[GGA-PBEsol] bismuth antimonide in R3m, ε_[0001] = +4.5%, uniaxial: volume per atom = 35 A^3/atom
[optB88-vdW] PtCd2Zn in P4/mmm: volume per atom = 19 A^3/atom
[r2SCAN meta-GGA] RbCdSb in P4/nmm: volume per atom = 35 A^3/atom
[CHGNet 0.3.0 (machine-learned potential)] L10 PdFe in P4/mmm (remark: doubtful: it relaxed to a cell whose proportions differ from the given one's by over 8%): volume per atom = 14 A^3/atom
[PET-MAD-S 1.6 (machine-learned potential)] LaYAl2O6 in R32, ε_[0001] = -1%, uniaxial: volume per atom = 10 A^3/atom
[GGA-PBEsol] sodium lanthanum titanate in P4/mmm, ε_[010] = +2.4%, uniaxial: volume per atom = 12 A^3/atom
[GGA-PBEsol] ordered Ga0.25In0.75P in Cm: volume per atom = 24 A^3/atom
[GGA-PBEsol] Li8GeO6 in P63cm, +1% uniaxial strain along [1-100]: volume per atom = 9 A^3/atom; vs measured: unstrained Li8GeO6 (P63cm): volume 9.37 Å³/atom (diffraction)
[GGA-PBE] CuPt-ordered In0.5Ga0.5As, (0001) biaxial strain, ε = +3%: volume per atom = 28 A^3/atom
[PET-MAD-S 1.6 (machine-learned potential)] TaNb2W4Al in P4/mmm, (110) biaxial strain, ε = +2.4%: volume per atom = 17 A^3/atom
[GFN1-xTB (tight binding)] CuPt-type In0.5Ga0.5P: volume per atom = 24 A^3/atom
[PET-OMat-S (machine-learned potential)] Y2In3N5 in I4/mmm: volume per atom = 14 A^3/atom